DFT results

r2SCAN gives the (11-20) ordered Mg1.5Zn1.5La surface [R3m] (5.0 Å thick film) a specific surface energy of 0.96 J m-2. PBEsol predicts that the (10-11) Fe3Al surface [P63/mmc] (9.0 Å thick film) has a specific surface energy of 2.68 J m-2. HSE06 gives PtAu5 [Cmmm] a density of states N(E) averaged over approximately EF ± 0.2 eV of 0.237 states/eV per atom. r2SCAN predicts that tetragonal CsAuBr3 perovskite has a length of lattice vector a of 7.794 Å, a c of 11.48 Å, a density ρ of 5.425 g cm⁻³, a nearest-neighbor distance averaged over all atoms of 2.762 Å and a minimum distance between any two atoms of 2.442 Å. Experimentally, CsAuBr3 (I4/mmm) has a = 7.787 Å (tetragonal distorted perovskite, single crystal, 298 K, single-crystal X-ray diffraction). PBEsol predicts that a neutral C-site vacancy in Hf2ZnC [P21/m] (supercell of 32 atoms) has a density of states N(E) averaged over approximately EF ± 0.4 eV of 0.490 states/eV per atom. PBEsol gives S at the P position in BaIr8P4 [P-1] (substituted fraction x = 1/8) a density of states N(E) averaged over approximately EF ± 0.4 eV of 0.420 states/eV per atom. PET-MAD-S 1.6 (machine-learned potential) gives Sn at the Ti position in Ba3Ti2O6 [I4/mmm] (substituted fraction x = 1/6) a ΔE_sub of 3.16 eV. r2SCAN gives Cu at the Ag position in Mg2AgO6I [R3] (substituted fraction x = 1/4) a length of lattice vector a of 5.282 Å, a c of 14.51 Å, a doped-site bond distance d_avg, averaged over the 3 nearest neighbours of 1.993 Å and a volume change per atom of -0.914 %. rev-vdW-DF2 predicts that Pb at the Sn position (site 4 of 5) in ordered Sn0.625Ge0.375O [Pmm2] (substituted fraction x = 1/10) has a ΔE_sub of 0.40 eV. r2SCAN gives RuCo2NiRh2Al6 [Pmm2] a density of states N(E) averaged over approximately EF ± 0.4 eV of 0.322 states/eV per atom, a modulus of rigidity (Hill average) of 119.8 GPa, a Young's modulus (Voigt–Reuss–Hill average) of 300.3 GPa, a RuCo2Ni3Al6–RuCo2Rh3Al6 mixing energy (Pmm2 endmembers as reference) of 11.12 meV atom⁻¹, a Poisson's ratio from the Hill-averaged bulk and shear moduli of 0.253 and a speed of sound (longitudinal, polycrystalline) of 7.090 km s⁻¹. HSE06 gives Zr at the Sc position in ScCuGa2 [P4/mmm] (substituted fraction x = 1/8) (remark: doubtful: it includes the strain energy of another functional's geometry) a ΔE_sub of -0.27 eV. PBEsol predicts that Pd at the Au position (6-fold site) in Ni2AuIn2 [P3m1] (substituted fraction x = 1/6) has a density of states N(E) averaged over approximately EF ± 0.4 eV of 0.590 states/eV per atom.